First-principles data

Mg3ZnO4 in P4/mmm by DFT (PBEsol) => softest optical mode frequency at q = 0 (negative if unstable) 143.4 cm^-1, direction-averaged lattice contribution to the thermal conductivity at 300 K 18.78 W/(m K), lattice contribution to the thermal conductivity normal to the c axis at 300 K 21.05 W/(m K), c-axis phonon thermal conductivity κph at T = 300 K 14.24 W/(m K), isotopically pure lattice thermal conductivity κ_pure at 300 K, averaged over x, y and z 19.42 W/(m K)
triclinic Al1 Se3 Te1 Tl1 Zn1 in P1, no. 1, -1% biaxial strain in the (001) plane by DFT (PBEsol) => softest optical mode frequency at q = 0 (negative if unstable) 53.68 cm^-1
rhombohedral Ba1 Ca1 S2 in R-3m, no. 166, +1.6% biaxial strain in the (0001) plane, other dimensions held by DFT (r2SCAN) => strain energy per atom 5.001 meV per atom, mean biaxial stress (tension positive) 1.741 GPa
orthorhombic Hf1 Si2 W1 in Imm2, no. 44 by HISS => volume 15.9 A^3/atom
orthorhombic B4 Nb2 Sc1 in Immm, no. 71 by DFT (r2SCAN) => near-Fermi-level density of states (DOS, window half-width ≈ 0.2 eV) 0.216 states/eV per atom
tetragonal Cs1 K1 O4 Os1 in I-4, no. 82 by HISS+SOC => conduction-band effective mass 3.56 m_e
rhombohedral As1 O3 Y1 in R3m, no. 160 by TM => conduction-band effective mass 0.88 m_e
triclinic As3 Mn2 P5 in P1, no. 1 by PET-OMat-S (machine-learned potential) => volume 15.9 A^3/atom
orthorhombic Be1 Te3 Zn2 in Imm2, no. 44 by hybrid DFT (HSE06) => computed lowest direct bandgap 2.844 eV
ScNbGa in P4/nmm by hybrid DFT (HSE06) => incompressibility 109 GPa
Ga2SbTe2Se2 in Cm by PET-MAD-S 1.6 (machine-learned potential) => E_f -0.33 eV/atom
monoclinic Ca2 Co3 Fe1 P2 Si2 in C2, no. 5, +2.4% biaxial strain in the (001) plane by mTASK => near-Fermi-level density of states (DOS, window half-width ≈ 0.2 eV) 0.419 states/eV per atom
rhombohedral tin monophosphide in R-3m, no. 166 by LAK (remark: doubtful: the gap is so narrow that the bands may be crossed or inverted) => computed lowest direct bandgap 0.655 eV
Rh2ZnGe in P4/mmm by DFT (r2SCAN) => phonon resistivity ρph perpendicular to c at T = 300 K 16.42 μΩ-cm, phonon-limited electrical resistivity ρc at 300 K 22.60 μΩ-cm, λep 0.350, mean free path of electrons at 300 K 10.27 nm
Ga2Al3S8 in C2/m by hybrid DFT (HSE06) => E_f -0.89 eV/atom
AgAuAl2O4 in P-3m1, 2 + 2 superlattice by SCAN+rVV10 => direction-averaged hole mass mh (harmonic mean) 0.836 m_e
tetragonal Hf4 Mo1 in I4/m, no. 87 by MACE-MPA-0 (machine-learned potential) (remark: without LO-TO splitting) => top zone-centre optical mode 131 cm^-1
BaSr2ZnTe4 in P2/m by rMS-RPBEl => computed band gap Eg 0.76 eV
tetragonal In1 K1 Mg2 S4 in I-42m, no. 121 by r²SCAN+D4 => conduction-band effective mass 0.28 m_e
orthorhombic Co1 Mn3 Ni2 in Pmmm, no. 47 by MEAM (force field) (remark: not the ground state; without LO-TO splitting) => top zone-centre optical mode 261 cm^-1
trigonal As1 Ga3 P2 in P3m1, no. 156, on the lattice of Al3P2As by DFT (r2SCAN) => computed lowest direct bandgap 1.628 eV
cubic Cd1 Pd3 in Pm-3m, no. 221 by DFT (r2SCAN) (remark: doubtful) => mean carrier speed at the Fermi energy 3.431 10⁵ m/s
L21 MnCo2Al, -1.2% biaxial strain in the (111) plane by DFT (PBEsol) => net magnetic moment μ 1.00 μ_B/atom; vs lab value: unstrained MnCo2Al (Fm-3m): saturation moment per atom = 1.018 μB
rhombohedral I2 K1 Tl1 in R3m, no. 160, +3% uniaxial strain along [11-20] by SG4 => static dielectric constant 10.6
tetragonal Ca1 Mn1 P2 Rh1 in I-4m2, no. 119, -1% uniaxial strain along [100] by DFT (PBEsol) => near-Fermi-level density of states (DOS, window half-width ≈ 0.2 eV) 0.436 states/eV per atom, strain energy per atom 1.123 meV per atom, axial stress under uniaxial loading (tensile positive) -2.396 GPa
CaLuLiS3 in C2/m by DFT (PBEsol) => softest optical mode frequency at q = 0 (negative if unstable) 70.07 cm^-1, ε∞ (isotropic average) 6.140, mean long-wavelength refractive index 2.478
tetragonal Au2 Pt1 Sc3 in P4/mmm, no. 123 by DFT (PBEsol) => E_f -0.96 eV/atom
Ba3Ca in Fm-3m by MACE-MPA-0 (machine-learned potential) => volume 57.3 A^3/atom
monoclinic Ga3 In1 P4 in Pm, no. 6 by DFT (PBEsol) => softest optical mode frequency at q = 0 (negative if unstable) 55.88 cm^-1
tetragonal As1 Cu2 P1 Si2 Ta2 in P4mm, no. 99 by DFT (r2SCAN) => near-Fermi-level density of states (DOS, window half-width ≈ 0.2 eV) 0.353 states/eV per atom
orthorhombic Ni2 Pd1 Pt1 V2 in Pmm2, no. 25, -0.5% biaxial strain in the (100) plane by DFT (PBEsol) (remark: without LO-TO splitting) => top zone-centre optical mode 279 cm^-1
tetragonal Cl5 Rb2 Sc1 in P4/mmm, no. 123, on the lattice of Cs2ScCl5 by DFT (PBEsol) => ε∞ (isotropic average) 2.580, mean long-wavelength refractive index 1.606, birefringence (ne − no) 0.058